Calculated properties

Calculations on CdGeNAs in P3m1, No. 156 with PET-MAD-S 1.6 (machine-learned potential) yield a mean atomic volume of 19 Å^3/atom. With HSE06@PBE, we obtain for a freestanding sheet of GaTlTe₂ (uniaxial strain of +1.5% in the sheet plane, transverse to the shortest primitive vector) a calculated smallest direct gap of 1.221 eV. With optB88-vdW, we obtain for Sn₂TiS₃Se₃ in Cm, No. 8 a mean atomic volume of 24 Å^3/atom. As measured, CoSi (P213) has a highest zone-centre phonon of 420 cm⁻¹ (single crystal, infrared reflectivity). Calculations on B20 CoSi with PBE (remark: without LO-TO splitting) yield a highest phonon wavenumber at q = 0 (without LO–TO splitting) of 423 1/cm. Calculations on Sn₂Ni₃Au₂ in C2/m, No. 12 (uniaxially strained by +1.5% along [001]) with PBE yield a longest Ni–neighbour distance in the first coordination sphere of 2.733 Å and a mean lateral strain ε_lat of -0.677 %. In experiments on unstrained Rb2SiF6 (Fm-3m), the highest zone-centre phonon is 732 cm⁻¹ (powder, infrared absorption in Nujol mull). With r²SCAN, we obtain for cubic Rb₂SiF₆ (uniaxially strained by +0.5% along [001]) (remark: without LO-TO splitting) a highest phonon wavenumber at q = 0 (without LO–TO splitting) of 726 1/cm. Calculations on ordered Hf₀.₇₅Ti₀.₂₅C in Pmmm, No. 47 (ε_biax = -2% in the (001) plane) with PBEsol yield a calculated VBM–CBM gap of 0.0 eV. Experiment gives In0.75Ga0.25P (P63mc) a band gap of 1.6 eV (nanostructure, 10 K, photoluminescence assigned to band-to-band emission). With GW (G0W0@PBE), we obtain for ordered In₀.₇₅Ga₀.₂₅P in P4̄3m, No. 215 (uniaxially strained by -1.2% along [110]) a calculated smallest direct gap of 1.348 eV. Calculations on Zn₅MgO₆ in R3, No. 146 (ε_biax = +1% in the (0001) plane) with MACE-MPA-0 (machine-learned potential) yield a strain energy per atom of 1.590 meV atom⁻¹ and an average in-plane normal stress (+ tensile, − compressive) of 2.021 GPa. Calculations on NbHf₂CN₂ in P3̄m1, No. 164 with r²SCAN yield a mean atomic volume of 12 Å^3/atom. As measured, unstrained GaLiS2 (orthorhombic Pna21) has a band gap of 4.15 eV (single crystal, optical absorption). Calculations on GaLiS₂ in P3̄m1, No. 164 (ε_biax = -1.5% in the (0001) plane) with PBE yield a calculated VBM–CBM gap of 1.3 eV. Calculations on Co₂Mn in P3̄m1, No. 164 (uniaxially strained by +1% along [11̄00]) with MEAM (force field) yield a mean atomic volume of 11 Å^3/atom. Calculations on L12 AuAg₃ (in the Ag₃In lattice) with LDA yield an average nearest-neighbor distance of 2.892 Å and a mean distance between the gold site and the 12 closest atoms of 2.892 Å. In experiments on unstrained Mn5O8 (C2/m), the volume is 10.42 Å³/atom (diffraction). Calculations on Mn₅O₈ in C2/m, No. 12 (uniaxially strained by -3.6% along [010]) with PBEsol (remark: doubtful: this method may have relaxed the cell to another structure than the given one) yield a mean atomic volume of 10 Å^3/atom. With PBEsol, we obtain for Cu₂NiAg in R3̄m, No. 166 a mean atomic volume of 13 Å^3/atom. Calculations on K2CoNiF6 in P4/mmm (+0.5% biaxial strain in the (001) plane) with MACE-MPA-0 (machine-learned potential) yield a strain energy per atom of 0.255 meV atom⁻¹ and an average in-plane normal stress (+ tensile, − compressive) of 0.574 GPa. With PBE0, we obtain for ordered AlAs₀.₅Sb₀.₅ in R3m, No. 160 ((112̄0) plane strained biaxially by +2%, remaining dimensions unchanged) a calculated smallest direct gap of 1.456 eV. Calculations on AlSc₃O₆ in Cm, No. 8 with PBE yield a m_e* of 1.62 m0. When unstrained Co3S4 (Fd-3m) is measured, the volume is 14.84 Å³/atom (diffraction). Calculations on linnaeite (Co₃S₄) (ε_biax = -1.5% in the (110) plane) with PET-MAD-S 1.6 (machine-learned potential) yield a mean atomic volume of 14 Å^3/atom. With r²SCAN, we obtain for HfZrN2 in P4/mmm (+1.6% biaxial strain in the (001) plane) a lowest zone-center optical phonon frequency (negative if imaginary) of 170.4 1/cm. With LDA, we obtain for Ni₆PtFe in P4/mmm, No. 123 a magnetic moment per atom of 0.8 μB/atom. Calculations on MoSTe in R3m, No. 160 (uniaxial [11̄00] strain of +2%, laterally clamped) with r²SCAN yield a calculated VBM–CBM gap of 0.6 eV. Calculations on PbSiCSn in Pmm2 with rev-vdW-DF2 yield a lattice constant a of 3.130 Å, a lattice constant b of 3.412 Å, a c lattice constant of 8.494 Å, a density of 6.701 g/cc, an average nearest-neighbor distance of 2.216 Å and a shortest Si nearest-neighbour distance of 1.835 Å. With Stillinger-Weber (force field), we obtain for Hg₃Cd₃S₄Se₂ in Cm, No. 8 (uniaxial [100] strain of +1.6%, laterally clamped) a strain energy per atom of 2.067 meV atom⁻¹ and a stress along the uniaxial loading direction (positive for tension) of 1.584 GPa. With WC, we obtain for Au2O3I in R-3m (remark: doubtful) an average DOS within approximately ±0.4 eV of the Fermi level of 0.734 states/eV per atom. Calculations on CuAl2-type RhZr₂ ((001) plane strained biaxially by -2.25%, remaining dimensions unchanged) with PBEsol (remark: without LO-TO splitting) yield a highest phonon wavenumber at q = 0 (without LO–TO splitting) of 222 1/cm. Calculations on CSi₂O₆ in C2, No. 5 with PBEsol yield a bulk modulus of 80 GPa. Calculations on β-tridymite SiO₂ (ε_biax = +2.4% in the (0001) plane) with PBEsol (remark: doubtful) yield a reciprocal of the direction-averaged inverse hole effective mass of 1.500 m0. With r²SCAN, we obtain for RhBa₃SbO₇ in I4mm, No. 107 (remark: doubtful) an average DOS within approximately ±0.4 eV of the Fermi level of 0.167 states/eV per atom. With SevenNet-0 (machine-learned potential), we obtain for MgSrLi₂P₂O₈ in P3̄, No. 147 an elastic stiffness coefficient c44 of 49.22 GPa, a ν_VRH of 0.269, a polycrystalline longitudinal sound velocity of 6.599 km/s, a transverse elastic wave velocity in the polycrystal of 3.711 km/s and a θ_D^el of 551.6 K. With PBE, we obtain for MgAg2In in Fm-3m (-4.5% uniaxial strain along [111]) a lattice constant a of 6.711 Å, a density of 7.813 g/cc, an average nearest-neighbor distance of 2.791 Å, a shortest Ag nearest-neighbour distance of 2.783 Å, a longest Ag–neighbour distance in the first coordination sphere of 2.946 Å and a mean lateral strain ε_lat of 0.911 %. Calculations on ordered Sn₀.₁₂₅Si₀.₈₇₅ in P4̄3m, No. 215 (ε_biax = +0.5% in the (001) plane) with GFN1-xTB (tight binding) yield a mean atomic volume of 23 Å^3/atom.